Within GGA-PBE, CaCH2O3Cl (space group C2/m) (-2% biaxial strain in the (001) plane) is found to have an energy relative to the unstrained cell of 4.378 meV/atom and a mean in-plane stress, positive in tension of -2.650 GPa.
Within optB88-vdW, hexagonal CuH2Li (space group P63/mmc, no. 194) (remark: doubtful: it includes the strain energy of another functional's geometry) is found to have an energy of formation of -0.05 eV per atom.
Within PBE+U, rhombohedral NaO2V (space group R-3m, no. 166) ((001)-plane biaxial strain: +1.5%) (remark: not the ground state) is found to have a net moment of 0.50 μB per atom.
hexagonal Be3C2Ge (space group P63/mmc, no. 194) was studied in GGA-PBEsol, where its volume equals 8.6 Å³ per atom.
Within vdW-DF-C09, SnGeO2 (space group P4mm) is found to have an energy relative to the P4/nmm order of 4.201 meV/atom.
Within rSCAN, tetragonal ordered W0.5Mo0.5O3 (space group P4mm, no. 99) (remark: doubtful) is found to have a hole mass (harmonic mean over directions) of 1.601 m_e.
Sc3InN4 (space group P4/mmm) was studied in RPBE, where its volume equals 12.2 Å³ per atom.
cubic Rb4Se4Ti (space group P-43m, no. 215) was studied in r²SCAN, where its volume equals 36.4 Å³ per atom.
Within GGA-PBE, orthorhombic FeRu (space group Cmmm, no. 65) (external pressure of 16 GPa) is found to have a longest distance from Fe to its first shell of neighbours of 2.976 Å and a change in volume of -6.397 %.
Experimentally, unstrained KO3Ta (Pm-3m) has an electronic permittivity of 4.592 and a refractive index of 2.152 (single crystal, refractive index at 1539 nm). cubic KO3Ta ([111] axis strained uniaxially by -1.5%) was studied in GGA-PBE, where its mean electronic relative permittivity equals 5.489, its long-wavelength refractive index (mean over directions) equals 2.343 and its birefringence (extraordinary less ordinary index) equals -0.015.
Within r²SCAN, hexagonal ReSe4W (space group P-6m2, no. 187) (external pressure of 1 GPa) is found to have a density of states within about 0.2 eV of the Fermi level of 0.541 states/eV per atom.
Within GGA-PBE, PdIn2Cu3Sn2 (space group Pm) is found to have an energy of formation of -0.03 eV per atom.
tetragonal N2SrTi (space group P4/nmm, no. 129) (external pressure of 5 GPa) was studied in GGA-PBEsol (remark: doubtful), where its mean electronic relative permittivity equals 10.27 and its long-wavelength refractive index (mean over directions) equals 3.204.
orthorhombic InNa3S2 (space group Pmmm, no. 47) was studied in r²SCAN, where its shear modulus (Hill average) equals 8.99 GPa, its Young's modulus (Hill average) equals 23.86 GPa, its Poisson's ratio (Hill average) equals 0.328, its longitudinal speed of sound in a polycrystal equals 3.766 km/s, its transverse speed of sound in a polycrystal equals 1.907 km/s and its elastic Debye temperature equals 210.2 K.
Within GGA-PBEsol, PbB2GeO6 (space group R-3) is found to have a calculated smallest direct gap of 4.000 eV.
Within GGA-PBEsol, cubic Al2CoIr (space group Fm-3m, no. 225) is found to have an energy of formation of -0.76 eV per atom.
Within RPBE, cubic B4N3P (space group P-43m, no. 215) is found to have a volume of 7.5 Å³ per atom.
tetragonal ordered Cd1.5Zn1.5As2 (space group P-42m, no. 111) was studied in r²SCAN, where its volume equals 23.0 Å³ per atom.
tetragonal Au2S4SiZn (space group I-42m, no. 121) was studied in r²SCAN, where its density equals 6.252 g/cm³, its mean distance to the nearest neighbour equals 2.265 Å, its lattice constant a equals 5.288 Å, its lattice constant c equals 11.69 Å and its mean distance from the Si site to its 4 nearest neighbours equals 2.150 Å.
monoclinic ordered Sc0.25Ga0.25Al0.5N (space group Cm, no. 8) ([010] axis strained uniaxially by -3%) was studied in r²SCAN, where its volume equals 11.5 Å³ per atom.
Within GGA-PBE, orthorhombic HfN3TiZr (space group Imm2, no. 44) ((001)-plane biaxial strain: -0.8%) is found to have a calculated band gap of 0.00 eV.
monoclinic ordered PtGe0.125Si0.875 (space group Pm, no. 6) was studied in MACE-MPA-0 (machine-learned potential), where its bulk modulus equals 187 GPa.
Within PET-OMAD-S (machine-learned potential), monoclinic In2N6Sc3Y (space group C2/m, no. 12) is found to have a bulk modulus of 185 GPa.
hexagonal CdGeSe2 (space group P-6m2, no. 187) was studied in revTPSS (remark: doubtful), where its density of states within about 0.2 eV of the Fermi level equals 0.302 states/eV per atom.
hexagonal Pd2Si (space group P63/mmc, no. 194) was studied in PET-OMat-S (machine-learned potential), where its elastic constant C11 equals 212.3 GPa, its elastic constant C12 equals 242.9 GPa, its elastic constant C13 equals 130.3 GPa, its elastic constant C33 equals 178.6 GPa and its elastic constant C44 equals 55.98 GPa.
Within r2SCAN+rVV10, L12 Fe3Pd (space group Pm-3m, no. 221) is found to have a net moment of 2.29 μB per atom.
trigonal Cl6SiZn (space group P-3, no. 147) was studied in GGA-PBE (remark: doubtful), where its hole mass (harmonic mean over directions) equals 4.489 m_e.
Within GGA-PBE, cubic In6IrO8Si2 (space group Fm-3m, no. 225) ((001)-plane biaxial strain: -3.6%) is found to have a volume of 14.9 Å³ per atom.
Within TASK, trigonal ordered In0.25Al0.75N (space group P3m1, no. 156) ((0001)-plane biaxial strain: -0.5%) is found to have a calculated band gap of 2.31 eV.
Within GGA-PBEsol, orthorhombic Si8TaW2Zr (space group C222, no. 21) (under uniaxial strain of -3% in the [100] direction, other dimensions fixed) is found to have a calculated band gap of 0.00 eV.
Within GLLB-SC, monoclinic ordered GeS0.125Se0.875 (space group Cm, no. 8) ([010] axis strained uniaxially by -0.75%) (remark: doubtful) is found to have a hole mass (harmonic mean over directions) of 0.445 m_e.
rutile O2W was studied in GGA-PBEsol (remark: doubtful), where its lattice constant a equals 4.954 Å and its mean distance from the W site to its 6 nearest neighbours equals 2.013 Å.